Calculated properties

CuGaS2 in Pmn2_1 by r2SCAN meta-GGA (remark: without LO-TO splitting) => highest Γ-point phonon frequency 412 1/cm; vs expt.: CuGaS2 (chalcopyrite, I-42d): highest zone-centre phonon = 372 cm⁻¹ (Raman spectroscopy)
Ba2MgSe3 in Pnma by r²SCAN+rVV10 (remark: without LO-TO splitting) => highest Γ-point phonon frequency 306 1/cm
LaBiO3 in C2/c by r2SCAN meta-GGA (remark: without LO-TO splitting) => highest Γ-point phonon frequency 606 1/cm
Ba3Nb2O7 in I4/mmm by r2SCAN meta-GGA (remark: without LO-TO splitting) => highest Γ-point phonon frequency 528 1/cm